{"compound": "RbSiTe2", "space_group": "I4/mcm", "method": "optB86b-vdW", "average DOS within approximately ±0.2 eV of the Fermi level [states/eV per atom]": 0.308}
{"compound": "FePdPt2Ni4", "space_group": "P-4m2", "system": "at 12 GPa", "method": "DFT-PBEsol", "V/N [Å³/atom]": 11.8}
{"compound": "hexachlorobenzene (C6Cl6)", "method": "r²SCAN+D3(BJ)", "V/N [Å³/atom]": 18.3}
{"compound": "Cu3IrAl8", "space_group": "Pm-3m", "method": "PET-OMat-S (machine-learned potential)", "E_form [eV per atom]": -0.32}
{"compound": "MgCoPtIn", "space_group": "P4/mmm", "method": "DFT (r2SCAN)", "V/N [Å³/atom]": 15.3}
{"compound": "Zr2GeP3", "space_group": "P-4m2", "system": "using the Zr2GeAs3 cell parameters", "method": "hybrid DFT (HSE06)", "computed band gap Eg [eV]": 0.00}
{"compound": "Sc3YSe3S3", "space_group": "R3", "method": "PBE0", "computed band gap Eg [eV]": 3.11}
{"compound": "MnV5Cr2", "space_group": "I4/mmm", "method": "DFT (r2SCAN)", "remark": "doubtful: a missing or small moment may come from starting with too little spin, or none", "elastic modulus C33 [GPa]": 372.9, "elastic modulus C44 [GPa]": 14.02}
{"compound": "SbSe2", "space_group": "C2/m", "system": "-2% biaxial strain parallel to (001)", "method": "DFT (LDA)", "hole effective mass (harmonic mean over directions) [m0]": 0.283}
{"compound": "C9H9ClN2O2", "space_group": "P-1", "system": "+0.8% biaxial strain parallel to (001)", "method": "r²SCAN+D3(BJ)", "remark": "doubtful", "CBM effective mass [m0]": 2.69}
{"compound": "Ce2RhCuGe4", "space_group": "Amm2", "method": "SevenNet-0 (machine-learned potential)", "V/N [Å³/atom]": 19.7}
{"compound": "CaPtO3", "space_group": "P6_3/mmc", "method": "DFT-PBEsol", "V/N [Å³/atom]": 13.0, "measured": "CaPtO3 (Cmcm): volume = 11.40 Å³/atom (diffraction)"}
{"compound": "TiW3S4Se4", "space_group": "P3m1", "method": "GFN1-xTB (tight binding)", "remark": "doubtful: it relaxed to a cell whose proportions differ from the given one's by over 8%", "computed smallest direct gap [eV]": 0.518}
{"compound": "ordered Hg0.6Cd0.4S", "space_group": "R3m", "method": "r²SCAN+rVV10", "density [g/cc]": 6.899, "avg. NN distance rNN [angstrom]": 2.531, "lattice parameter a [angstrom]": 4.138, "cell length c [angstrom]": 48.05, "average distance from the Hg site to its 3 nearest neighbors [angstrom]": 2.524}
{"compound": "Ba2MgS2Br2", "space_group": "I4/mmm", "system": "+3.6% biaxial strain parallel to (001)", "method": "DFT-PBEsol", "V/N [Å³/atom]": 29.9}
{"compound": "ordered Ta0.5Nb0.5WCo4", "space_group": "P3m1", "system": "-3% [1-100] uniaxial strain", "method": "DFT (r2SCAN)", "strain averaged over the two transverse directions [%]": 0.878}
{"compound": "coesite (SiO2)", "method": "hybrid DFT (HSE06)", "V/N [Å³/atom]": 11.6, "measured": "volume = 11.39 Å³/atom (diffraction)"}
{"compound": "Pb2As2S3Po2", "space_group": "P-3m1", "method": "DFT (LDA)", "GH [GPa]": 26.11, "polycrystalline Young's modulus (Hill) [GPa]": 66.60, "elastic modulus C11 [GPa]": 105.2, "elastic modulus C12 [GPa]": 30.38, "elastic modulus C13 [GPa]": 32.43, "elastic modulus C33 [GPa]": 59.17}
{"compound": "ordered SnPbS0.5Se1.5", "space_group": "P3m1", "method": "evGW0@r²SCAN", "computed smallest direct gap [eV]": 1.281}
{"compound": "ordered Hf0.8Zr0.2Mn", "space_group": "P4/mmm", "system": "antiferromagnetic order between adjacent (110) planes", "method": "DFT-PBEsol", "density [g/cc]": 11.83, "avg. NN distance rNN [angstrom]": 2.699}
{"compound": "L12 FePt3", "system": "+1.6% biaxial strain parallel to (001)", "method": "DFT-PBEsol", "remark": "not the ground state", "computed band gap Eg [eV]": 0.00}
{"compound": "SrCuZnGe2", "space_group": "I-4m2", "method": "vdW-DF-C09", "elastic modulus C33 [GPa]": 132.8, "elastic modulus C44 [GPa]": 55.15, "isotropic Poisson ratio (VRH)": 0.224, "polycrystalline longitudinal sound velocity [km s⁻¹]": 4.694, "transverse wave speed cT in a polycrystalline solid [km s⁻¹]": 2.801, "Debye temperature (elastic) [K]": 346.1}
{"compound": "Nb3TeI7", "space_group": "P3m1", "system": "-1.6% uniaxial strain along [11-20]", "method": "rev-vdW-DF2", "CBM effective mass [m0]": 0.76}
{"compound": "RuCoNi2Al6", "space_group": "P3m1", "method": "SevenNet-0 (machine-learned potential)", "elastic modulus C44 [GPa]": 37.50, "isotropic Poisson ratio (VRH)": 0.359, "polycrystalline longitudinal sound velocity [km s⁻¹]": 6.155, "transverse wave speed cT in a polycrystalline solid [km s⁻¹]": 2.890, "Debye temperature (elastic) [K]": 399.9}